First-principles data

| Crystal | Space group | Case | Theory | Remark | Result | observed |
|---|---|---|---|---|---|---|
| Ag1 Cl4 Cs2 F2 Tl1 | I4/mmm | - | PBEsol | - | volume 25.5 Å³ per atom | - |
| Mg$_{2}$GeO$_{4}$ (magnesium orthogermanate) | I$\bar{4}$2m | - | PBEsol | without LO-TO splitting | highest zone-center phonon frequency 736 cm⁻¹ | Mg2GeO4 (Fd-3m): highest zone-centre phonon 777 cm⁻¹ (powder, Raman) |
| ZrTaNb2 | Fm-3m | - | SCAN | - | density of states within about 0.2 eV of the Fermi level 1.577 states/eV per atom; mean Fermi velocity 4.601 10⁵ m/s | - |
| Hf$_{3}$Si$_{4}$C$_{7}$ | R3m | - | HSE12s+SOC | doubtful | hole mass (harmonic mean over directions) 1.533 m_e | - |
| Ti4Fe | I4/m | - | PET-OMat-S (machine-learned potential) | - | bulk modulus 123 GPa | - |
| MgZn$_{2}$O$_{3}$ | I$\bar{4}$m2 | - | M06-SX | - | computed smallest direct gap 3.456 eV | MgZn2O3 (alloy, P63mc): band gap 3.99 eV (film, optical transmission) |
| TiSn$_{2}$S$_{5}$Se | P3m1 | - | rVV10 | - | elastic constant C33 36.10 GPa; elastic constant C44 9.61 GPa; Poisson's ratio (Hill average) 0.264 | - |
| Ti$_{2}$PdNi$_{3}$Al$_{2}$ | P$\bar{4}$m2 | +4.5% [001]/[100] shear strain | PBEsol | without LO-TO splitting | highest zone-center phonon frequency 362 cm⁻¹ | - |